DFT results

AgYSSe in R-3m was studied in optB88-vdW, where its ΔE_f equals -1.41 eV atom⁻¹. Within LDA, TlLiCl2 in Cmcm is found to have a ΔE_f of -1.50 eV atom⁻¹. Measurements on ZrBaO3 (Pm-3m) find a band gap of 5.02 eV (powder, diffuse reflectance). ZrBaO3 in P63/mmc was studied in RS-DDH, where its calculated E_g equals 5.30 eV. Within SCAN, CaBa3 in Fm-3m is found to have a density of states N(E) averaged over approximately E_F ± 0.2 eV of 1.582 states/eV per atom and a mean Fermi speed of 2.049 10⁵ m/s. AlNiRuNb in I-4m2 was studied in PET-OMat-S (machine-learned potential), where its volume equals 14.3 Å³/atom. MgCN2 in R-3m (+2% uniaxial strain along [0001]) was studied in PET-MAD-S 1.6 (machine-learned potential), where its strain energy equals 4.393 meV atom⁻¹ and its σ (uniaxial, tension positive) equals 6.596 GPa. ScRbS2 in R-3m was studied in LDA, where its calculated minimum vertical band gap equals 2.316 eV. SnHfSc2C in P4/mmm was studied in PET-OMAD-S (machine-learned potential), where its incompressibility equals 115 GPa. Within HSE06+D3(BJ), In2SiGeS6 in Cm is found to have a volume of 21.4 Å³/atom. CdMg2O3 in P-3m1 was studied in r²SCAN, where its volume equals 10.5 Å³/atom. Au2Ni4MnMgN2 in I4/mmm was studied in MACE-MPA-0 (machine-learned potential) (remark: not the ground state), where its shear modulus (VRH average) equals 61.59 GPa, its Young's modulus (Voigt–Reuss–Hill average) equals 162.3 GPa, its Γ-point frequency of the computational cell's topmost phonon branch equals 530.7 cm⁻¹, its ΔE_mix vs. P4/mmm MgNi2AuN and P4/mmm MnNi2AuN equals -3.505 meV atom⁻¹, its Poisson's ratio (Voigt–Reuss–Hill average) equals 0.318 and its polycrystalline longitudinal sound velocity equals 4.760 km/s. Within r²SCAN, LuCoPO in P4/nmm is found to have a volume of 13.8 Å³/atom.